First-principles data

Cu2B2STeSe2 in C2 by GGA-PBEsol => electron effective mass m* 0.36 m0
triiron aluminide (Fe3Al) in Fm-3m by SevenNet-0 (machine-learned potential) (remark: without LO-TO splitting) => highest phonon wavenumber at q = 0 (without LO–TO splitting) 335 cm-1
Cd3Be2SSe4 in R3m by SevenNet-l3i5 (machine-learned potential) => ΔH_f -0.61 eV per atom
LaScNi4In2 in P-6m2 by GGA-PBEsol => density of electronic states g(E) within roughly 0.2 eV on either side of the Fermi level 0.696 states/eV per atom, arithmetic mean of the Voigt and Reuss shear moduli 33.90 GPa, Young's modulus (Voigt–Reuss–Hill average) 91.19 GPa, stiffness matrix element C11 164.0 GPa, stiffness matrix element C12 102.5 GPa, stiffness matrix element C13 65.08 GPa
LaYSbN2 in I4mm by MACE-MPA-0 (machine-learned potential) (remark: doubtful: it relaxed to a cell whose proportions differ from the given one's by over 8%) => ΔH_f -0.80 eV per atom
LuSc2Ga2N5 in R-3m by r2SCAN meta-GGA => harmonic mean of the directional hole effective masses 0.627 m0
Cs3LiMoWO8 in P3m1 by PET-OMat-S (machine-learned potential) => average volume per atom 22.1 A^3/atom
VPt3 in Pm-3m by HISS => average volume per atom 14.8 A^3/atom [measured: volume = 14.59 Å³/atom (diffraction)]
silicon (Si) in Cmcm by HSE06 hybrid DFT => calculated bandgap 0.00 eV [measured: Si (diamond-type): band gap = 1.1 eV (indirect)]
HfTiNbAu in P4mm by PET-OMat-S (machine-learned potential) => average volume per atom 18.5 A^3/atom
MgZn3Te4 in P-4m2 by r2SCAN meta-GGA => ΔH_f -0.68 eV per atom
Hf2AlC in C2/m by HSE06 hybrid DFT => average volume per atom 16.6 A^3/atom